Simulation summary

compound  symmetry  system  method  remark  mean atomic volume [Å3/atom]  experiment
Sc4Al3N7  R-3m  +1% biaxial strain in the (0001) plane  PBEsol  -  10.1  -
chalcopyrite CdGeP2  I-42d  -  PBEsol  -  22.2  volume = 22.15 Å³/atom (diffraction)
VWCN  R3m, no. 160  -  SevenNet-0 (machine-learned potential)  -  9.8  -
ordered Hf0.5Zr0.5O2  R-3m, no. 166  -  PBEsol  -  10.7  -
ordered Ge0.25Si0.75  Pmn2_1, no. 31  under biaxial strain of +1.5% in the (001) plane  GFN1-xTB (tight binding)  -  22.9  -
K3NaCrCl6  R-3m  at 8 GPa  MACE-MPA-0 (machine-learned potential)  -  22.3  -
InBN2  R3, no. 146  -  PBE+D3(BJ)  -  12.4  -
AuAlSn2O6  Pmm2, no. 25  under an applied pressure of 5 GPa  PBE  -  12.9  -
Bi3Fe3S8  R-3m, no. 166  -  MACE-MPA-0 (machine-learned potential)  -  22.1  -
PbSrZrSnO6  P4/mmm, no. 123  -  PBE  -  14.4  -
Mn2FeCo  Immm, no. 71  under biaxial strain of +2.4% in the (001) plane  PET-OMat-S (machine-learned potential)  -  11.5  -
AgFeF4  Cmmm  -  MACE-MPA-0 (machine-learned potential)  -  15.4  -
CoFePt2  P4/mmm, no. 123  -  PET-OMat-S (machine-learned potential)  not the ground state  13.1  -
AuAlSSe  R3m, no. 160  -  PET-OMat-S (machine-learned potential)  -  19.0  -
MoCrGe2S2  P2/m, no. 10  -  PET-OMat-S (machine-learned potential)  -  17.6  -
CdI2-type hafnium diselenide  -  -  r2SCAN+rVV10  -  25.2  -
ordered Sn0.5Ge0.5  C2/m, no. 12  under biaxial strain of +1.5% in the (001) plane  PET-OMAD-S (machine-learned potential)  -  22.9  -
Sr2PbTiO6  Fm-3m, no. 225  -  PBEsol  -  13.3  -
WTaSi2  P-6m2  -  r2SCAN  -  15.4  -
rutile titanium dioxide  P4_2/mnm, no. 136  -  PBE  -  10.7  volume = 10.40 Å³/atom (diffraction)
Hg2ZnS2Se  P3m1, no. 156  -  PET-OMAD-S (machine-learned potential)  -  24.2  -
MgZnAl4O8  F-43m, no. 216  ε_[001] = -2%, uniaxial  PBE  -  9.7  -
ordered Si0.5Sn0.5  Pmma, no. 51  ε_[010] = -3%, uniaxial  r2SCAN  -  26.6  -
Al2PBi  R-3m, no. 166  -  PBEsol  -  20.5  -